First-principles data

r2SCAN+rVV10 predicts that monoclinic Tl2Se3Cl2 (space group No. 5) has a static ε_r of 14.
r2SCAN with the coupling to phonons gives cubic Li2PdGe (space group No. 216) an electronic specific heat coefficient γ calculated with r2SCAN of 4.68 mJ/(mol K²).
PBEsol, quasi-harmonic to first order gives hexagonal ThU3B8 (space group No. 191) an α_L (directional mean, 300 K, PBEsol) of 5.6 ppm/°C, an average α_L (PBEsol, 300–1000 K) of 7.6 ppm/°C, a GGA-PBEsol mean Grüneisen coefficient at 300 K of 1.26 and an α_V B_T (300 K, PBEsol) of 3.27 MPa/K.
r2SCAN gives B2 ScIr (space group No. 221) a cell volume per atom of 17 Å³/atom. In the lab, it shows a volume of 16.48 Å³/atom (diffraction).
HSE06 predicts that orthorhombic WO2Cl2 (tungstyl chloride) (space group No. 42) has a calculated smallest direct band-gap energy E_g,dir of 3.62 eV. Experimentally, WO2Cl2 (Cc) has a band gap of 2.8 eV (UV-vis diffuse reflectance).
a learned potential, harmonic, on a structure that the potential relaxed and DFT didn't gives tetragonal NaHS (sodium sulfhydrate) (space group No. 129) a wavenumber of the lowest-lying q = 0 optical phonon computed with an ML potential (negative for an unstable mode) of 70 cm⁻¹, a maximum phonon frequency at Γ from a machine-learned interatomic potential (no NAC) of 2701 cm⁻¹, a lowest phonon frequency at cell-doubling wavevectors from a machine-learning potential (negative if imaginary) of 27 cm⁻¹, a MLIP minimum phonon frequency ω_min (negative if imaginary, otherwise 0) of -24 cm⁻¹ and a highest phonon frequency from a machine-learned interatomic potential of 2714 cm⁻¹.
r2SCAN gives orthorhombic Ba2LaVO6 (space group No. 36) a static ε_r of 13.
HSE06 gives monoclinic NaGeSbO5 (space group No. 15) an E_f of -1.7 eV per atom.
r2SCAN+rVV10 predicts that monoclinic Sr3P14 (space group No. 14) has a density ρ of 2.95 g/cm^3, an E_hull (compound itself excluded from the hull) of 11 meV per atom and a cohesive energy of the solid of 3.83 eV per atom.
PBEsol, for one domain at 0 K predicts that tetragonal BaGa2O4 (barium gallate) (space group No. 82) has an absolute c-axis piezoelectric strain coefficient d_33 of 0.0 pC/N.
r2SCAN+rVV10 predicts that rhombohedral ordered BaMg1.5Cd0.5 (space group No. 166) has an E_f of -0.2 eV per atom.
HSE06 predicts that orthorhombic KAg2Cl3 (space group No. 71) has a calculated bandgap of 2.7 eV.
r2SCAN+rVV10 gives Tl2Te2Br (space group Immm) a minimum plasma frequency over polarization directions of 0.16 eV, a total solar absorptance of a smooth, flat surface of 41 %, a localized surface plasmon resonance quality factor −ε_1/ε_2 at 633 nm of 0.77, a reflectance at 633 nm of 67 % and a reflectance difference between polarizations at 633 nm of 61 points.
r2SCAN predicts that TaHgPbBi (space group P4/nmm) has a magnetic moment of 0.0 μB per atom.
r2SCAN gives rhombohedral Na2PtP (space group No. 160) an electron-phonon resistivity at 300 K along the direction of highest conductivity of 20.79 μΩ cm, a maximum-to-minimum directional resistivity ratio of 62.40, a r2SCAN electron-phonon resistivity at 77 K in the Ziman approximation of 5.77 μΩ cm, a temperature coefficient of the phonon-limited resistivity at 300 K in r2SCAN of 0.357 % per K, a Drude relaxation time at 300 K (r2SCAN) of 6.6 fs and a r2SCAN plasma frequency of 4.88 eV.
r2SCAN+rVV10 predicts that tetragonal SiO2 (silicon(IV) oxide) (space group No. 122) (remark: without LO-TO splitting) has a highest optical phonon frequency at Γ of 1115 cm⁻¹. In the lab, SiO2 (P42/mnm) shows a highest zone-centre phonon of 966.2 cm⁻¹ (Raman).
r2SCAN, for the best-conducting or the mean polarisation gives cubic LuB12 (lutetium dodecaboride) (space group No. 225) (wavelength: 633, thickness: 10) a lowest plasmon resonance energy (max-conductivity or avg. polarization) of 1.58 eV.
r2SCAN predicts that tetragonal LiBiPd2O4 (space group No. 129) has a proportion of κ_L due to wave-like phonon tunnelling at 300 K (Boltzmann equation, r2SCAN) of 1 %, a ratio of maximum to minimum directional lattice thermal conductivity at 300 K from the Boltzmann transport equation with the r2SCAN functional of 2.23, a r2SCAN BTE phonon thermal conductivity κ_ph in the direction of poorest heat conduction at 300 K of 7.24 W m⁻¹ K⁻¹, a mean relative phonon linewidth at 300 K (BTE, r2SCAN) of 0.8 %, a lattice thermal conductivity along the most conductive direction at 300 K (BTE, r2SCAN) of 16.13 W m⁻¹ K⁻¹ and a κ-weighted median phonon MFP (r2SCAN, BTE, 300 K) of 114.7 nm.
r2SCAN predicts that hexagonal SrHgPb (space group No. 186) has a cell volume per atom of 30 Å³/atom.
r2SCAN+rVV10 gives HgCdTe2 (space group Ibam) a density ρ of 7.23 g/cm^3 and a cohesive energy of the solid of 2.07 eV per atom.
r2SCAN+D4 gives ScF3 (space group Pm-3m) a calculated bandgap of 7.0 eV.
PBEsol gives K4Cl (space group P-3m1) an electron-phonon resistivity at 300 K along the direction of highest conductivity of 7.99 μΩ cm, a maximum-to-minimum directional resistivity ratio of 28.52 and a ρ(300 K) for 8 nm × 8 nm wire of 25.6 μΩ cm.
r2SCAN+D4 gives hexagonal GeI2 (germanium(II) iodide) (space group No. 194) an electron effective mass m* of 0.57 mₑ.
a calculation of effective masses (r2SCAN on HSE06+D3's structure, without spin-orbit coupling) gives tetragonal Pd2OBr2 (space group No. 141) a minimum eigenvalue of the hole effective-mass tensor of 0.91 mₑ, an effective hole mass m_h* along the direction of largest mass of 1.18 mₑ, an energy separation between the highest and second-highest valence bands at the VBM k-point of 0.00 eV, a minimum interband spacing to the next-higher band over near-edge electron states of 0.55 eV, a minimum splitting between the top two valence bands near the VBM of 0.00 eV and a largest r²SCAN effective mass of either carrier type along any direction of 2.62 mₑ.
r2SCAN+rVV10 gives cubic Cs2LiBiCl6 (space group No. 225) a cell volume per atom of 29 Å³/atom.
HSE06 gives trigonal TlAu3S2 (space group No. 164) a calculated smallest direct band-gap energy E_g,dir of 1.76 eV.
PBEsol predicts that RhZr2N2 (space group I4/mmm) has a magnetic moment of 0.0 μB per atom.
r2SCAN+rVV10 gives LuIrC (space group P42/mmc) a width of the spectral range with hyperbolic behavior of 0.00 eV, a CIELAB chroma of 5, a L* value of 75, an a* (CIE 1976 L*a*b*) of -5, a color coordinate b* of 0.00 and a minimum plasma frequency over polarization directions of 4.13 eV.
r2SCAN+rVV10 with independent particles and HSE06's gap, where absorption reaches 1 per μm predicts that tetragonal KIBr2 (space group No. 123) (remark: by direct transitions alone, 1.32 eV above the indirect gap) has an optical absorption edge taken at α = 1 μm⁻¹ of 3.00 eV.
PBEsol, fully quasi-harmonic gives zinc-blende GeSi (space group F-43m) a full-QHA α_V/3 at 300 K (PBEsol) of 4.3 ppm/°C.
r2SCAN, averaged at 300 K predicts that monoclinic KFeS2 (potassium iron disulfide) (space group No. 15) has an average hole effective mass of 1.38 mₑ.
r2SCAN, from the optical spectrum gives orthorhombic Nb2BeB2 (space group No. 63) a Drude plasma energy ħω_p of 3.62 eV.